DFT results

| crystal | symmetry | measured | method | atomic volume [A^3/atom] |
|---|---|---|---|---|
| 1T-PtS2 | P-3m1 | volume = 18.26 Å³/atom (diffraction) | rev-vdW-DF2 | 18.2 |
| monoclinic zirconium molybdate (ZrMo2O8) | C2/m | ZrMo2O8 (C2/c): volume = 13.00 Å³/atom (diffraction) | r2SCAN+rVV10 | 14.3 |
| orthorhombic Ca2IrO3 | Immm | - | r²SCAN | 13.0 |
| brownmillerite-type dicalcium aluminate | - | - | r²SCAN | 11.3 |
| hexagonal silver aluminum oxide (AgAlO2) | P63/mmc | volume = 11.09 Å³/atom (diffraction) | HSE06 | 11.0 |
| cubic Cu6InO8 | Fm-3m | - | r²SCAN | 12.7 |
| huntite-type erbium aluminum borate | - | volume = 8.99 Å³/atom (296 K, diffraction) | r²SCAN | 8.9 |
| orthorhombic Al3Ge3Y | Cmc21 | - | r²SCAN | 21.6 |
| MgCd | Pmma | volume = 21.31 Å³/atom (diffraction) | r²SCAN | 20.8 |
| tetragonal CaF4Zn | I41/a | volume = 13.00 Å³/atom (diffraction) | PBEsol | 12.6 |
| tetragonal CCaMn | P42/nnm | - | r²SCAN | 17.5 |
| orthorhombic thallium(I) orthovanadate (Tl3VO4) | Imm2 | - | r²SCAN | 19.7 |